Computed values

1. YZnInTe3 (#63): HSE06 hybrid DFT calculated min. direct gap 1.57 eV
2. V2(SO4)3 (vanadium(III) sulfate) (#1): r2SCAN+rVV10 E_form -1.77 eV atom⁻¹
3. FeB2O4 (I-4): r2SCAN+U largest local moment 3.44 μB, μ_0M_s 0.00 T, lowest energy among non-FM spin configurations, referenced to FM -14 meV per magnetic atom
4. SrZrSe3 (strontium zirconium selenide) (#62): r2SCAN+D3 total magnetic moment per atom 0.00 Bohr magnetons per atom
5. ReO3 (rhenium trioxide) (#182): GGA-PBE mean atomic volume 11.6 Å³ per atom; vs experimental value: ReO3 (Pm-3m): volume = 13.02 Å³/atom (diffraction)
6. TlLuWO6 (Pc): HSE06 hybrid DFT mean atomic volume 13.0 Å³ per atom
7. Rb3CuSnO5 (#11): r2SCAN+rVV10 ρ 4.54 g/cc, decomposition energy ΔEd (compound minus competing phases) 49 meV/atom, cohesive energy Ec 3.94 eV atom⁻¹
8. Sc3Ni2Si (Fd-3m): r2SCAN meta-GGA E_form -0.62 eV atom⁻¹
9. Sr3LuNiO6 (#167): r2SCAN meta-GGA (remark: the magnetic order is undecided) total magnetic moment per atom 0.09 Bohr magnetons per atom
10. BiInS3 (#62): r2SCAN+rVV10 calculated bandgap energy 1.73 eV; vs experimental value: BiInS3 (Pnma): band gap = 1.3 eV (film, 500 nm, optical absorption)
11. Na2CaZrF8 (#82): PBE0 mean atomic volume 13.2 Å³ per atom
12. CmHfTaO6 (P-1): r2SCAN meta-GGA E_form -3.53 eV atom⁻¹
13. YOCl (yttrium oxychloride) (#139): optB86b-vdW exfoliation energy (E_exf) 26.7 meV/Å^2
14. Cs2GaAlH4 (Pmma): r2SCAN meta-GGA E_form -0.28 eV atom⁻¹
15. LiBH4 (lithium borohydride) (#9): r2SCAN meta-GGA calculated min. direct gap 7.66 eV
16. Rb2SrMgBi2 (#26): r2SCAN+rVV10 ρ 5.26 g/cc, decomposition energy ΔEd (compound minus competing phases) 18 meV/atom, cohesive energy Ec 2.48 eV atom⁻¹
17. GdTcB4 (#65): r2SCAN meta-GGA mean atomic volume 10.4 Å³ per atom
18. NaMnVO4 (#2): r2SCAN+U mean atomic volume 13.0 Å³ per atom; vs experimental value: NaMnVO4 (Pnma): volume = 12.49 Å³/atom (293 K, diffraction)
19. SrPd2Sb2 (P4/nmm): r2SCAN+rVV10 mean atomic volume 23.1 Å³ per atom
20. KNbS2 (P63/mmc): HSE06+D3 calculated min. direct gap 1.86 eV, ρ 4.32 g/cc, decomposition energy ΔEd (compound minus competing phases) -48 meV/atom
21. PbB2O3F2 (#157): DD-RSH-CAM with spin-orbit coupling calculated bandgap energy 7.78 eV
22. HfO2 (P-3m1): r2SCAN+rVV10 total magnetic moment per atom 0.00 Bohr magnetons per atom
23. Cs3NiO2(O2)2 (#2): r2SCAN+U ρ 4.04 g/cc, decomposition energy ΔEd (compound minus competing phases) 17 meV/atom
24. Mn5P2Se2 (#49), transition: Néel: PBE force theorem, mean field Néel point from molecular-field theory with force-theorem exchange constants 1413 K
25. LiLuMgAu (#216): r2SCAN meta-GGA mean atomic volume 19.4 Å³ per atom
26. Na6NiCl8 (#225): r2SCAN+U ρ 2.33 g/cc, decomposition energy ΔEd (compound minus competing phases) 6 meV/atom
27. LiFe3O4 (P1): r2SCAN+U mean atomic volume 9.7 Å³ per atom
28. CuPdPtS3 (#44): r2SCAN meta-GGA E_form -0.41 eV atom⁻¹
29. RbLa2Br5 (I4/mcm): HSE06 hybrid DFT calculated bandgap energy 0.77 eV
30. Na5GdO4 (Pmmn): r2SCAN meta-GGA ρ 3.45 g/cc, decomposition energy ΔEd (compound minus competing phases) 73 meV/atom, cohesive energy Ec 4.00 eV atom⁻¹
31. RbNb3O2N4 (#12): r2SCAN+rVV10 total magnetic moment per atom 0.00 Bohr magnetons per atom
32. NaAlS2 (I-42d): DD-r2SCANH calculated bandgap energy 5.97 eV